Compound  Symmetry  System  Method  Remark  Result  expt.
CuInHf₂O₆  P4/mmm  -  DFT-PBE  -  average volume per atom 13 Å3/atom  -
MgZnO₂  P3m1  (0001)-plane biaxial strain: +3%  DFT (LDA)  -  total (electronic + ionic) dielectric constant 8  -
CsPbF3  Amm2  -  HSE06@PBE  -  calculated band gap E_g 4.2 eV  -
NaCl-type SrSe  -  -  DFT-PBEsol  -  average volume per atom 30 Å3/atom  volume 30.23 Å³/atom (diffraction)
InSb  F-43m  on the lattice of GaSb  LAK  -  calculated minimum direct energy gap 1.190 eV  unstrained InSb (F-43m): band gap 0.17 eV (298 K)
CaSr₄  R3̄m  -  DFT-PBEsol  -  formation energy 0.0 eV per atom  -
ZnZrI₆  R3  strained +3% in shear between [112̄0] and [11̄00]  DFT (LDA)  doubtful  effective mass of electrons 0.55 m_0  -
TaNb₃P₄  Cc  Cc chemical order, 50% hetero-pairs  WC  doubtful: it includes the strain energy of another functional's geometry  energy relative to the C2 ordering 0.148 meV atom⁻¹  -